Computed values

GFN1-xTB (tight binding) predicts that RuCu₇ [Fm-3m] (remark: without LO-TO splitting) has a top optical phonon of 167 cm-1.
r2SCAN gives Li2CdSnSe4 [I-42m] (remark: without LO-TO splitting) a top optical phonon of 348 cm-1.
r2SCAN gives SrLaAgSeTe₂ [Cmcm] (remark: without LO-TO splitting) a top optical phonon of 151 cm-1.
PBEsol gives Y₂CN₂O₂ [P-3m1] (remark: without LO-TO splitting) a top optical phonon of 2135 cm-1.
PBEsol+D3(BJ) predicts that Sr₆SnPbNF [F-43m] (remark: without LO-TO splitting) has a top optical phonon of 405 cm-1.
r2SCAN gives Au₅Sn [R32] (uniaxial strain ∥ [0001]: +1.5%, transverse dimensions constant) (remark: without LO-TO splitting) a top optical phonon of 123 cm-1.
r2SCAN+D3(BJ)-ATM predicts that BaBiAsO₆ [P312] (remark: without LO-TO splitting) has a top optical phonon of 662 cm-1.
vdW-DF predicts that V2CrFe [Fm-3m] (remark: without LO-TO splitting) has a top optical phonon of 283 cm-1.
MACE-MPA-0 (machine-learned potential) gives zinc germanate [Cmmm] (remark: without LO-TO splitting) a top optical phonon of 671 cm-1. Measurements on Zn2GeO4 (R-3) find a highest zone-centre phonon of 802 cm⁻¹ (micro-Raman).
MACE-MPA-0 (machine-learned potential) gives HfZrSn₂S₈ [C2/m] (remark: without LO-TO splitting) a top optical phonon of 319 cm-1.
r2SCAN+D3(BJ) gives platinum dioxide [P6₃mc] (+1% equibiaxial strain in (0001)) (remark: without LO-TO splitting) a top optical phonon of 589 cm-1. Measurements on unstrained PtO2 (α, P-3m1) find a highest zone-centre phonon of 560 cm⁻¹ (Eg, highest of Raman-active modes only, Raman scattering).
PET-OMat-S (machine-learned potential) predicts that VPd₃Se₄ [P-43m] (with the lattice vectors of VNi₃Se₄) (remark: without LO-TO splitting) has a top optical phonon of 299 cm-1.
HSE06 predicts that C11b Ti₂Pd (-1.5% equibiaxial strain in (110)) (remark: without LO-TO splitting) has a top optical phonon of 333 cm-1.
PBEsol predicts that ZrAl3-type Pd₃In [I4/mmm] (uniaxial [001] strain of +1%) (remark: without LO-TO splitting) has a top optical phonon of 207 cm-1.
HSE06 gives scandium(III) selenide [C2/m] (remark: without LO-TO splitting) a top optical phonon of 307 cm-1.
r2SCAN predicts that MnCoNiTl [F-43m] (with the lattice vectors of MnCoNiSn) (remark: without LO-TO splitting) has a top optical phonon of 234 cm-1.
WC predicts that Sr₂Pb [Fm-3m] (remark: without LO-TO splitting) has a top optical phonon of 109 cm-1.
PBEsol predicts that Ag₂AlBSe₄ [I-4] (remark: without LO-TO splitting) has a top optical phonon of 544 cm-1.
PET-MAD-S 1.6 (machine-learned potential) gives Pt₂AgAu [P2/m] (-1% equibiaxial strain in (001)) (remark: without LO-TO splitting) a top optical phonon of 209 cm-1.
PBEsol predicts that Hf3TiRh4P4 [P-43m] (on the lattice of Hf3TiRh4As4) (remark: without LO-TO splitting) has a top optical phonon of 282 cm-1.
PBEsol gives HfSeH2 [R3m] (-0.75% biaxial strain in the (0001) plane) (remark: without LO-TO splitting) a top optical phonon of 1429 cm-1.
PBEsol gives Cu₄ZnAl [C2/m] (-1.5% equibiaxial strain in (100)) (remark: without LO-TO splitting) a top optical phonon of 338 cm-1.
rVV10 gives NOClF4 [I4cm] (at 3 GPa) (remark: without LO-TO splitting) a top optical phonon of 2153 cm-1.
AM05 gives HfIr [Pmma] (remark: without LO-TO splitting) a top optical phonon of 165 cm-1.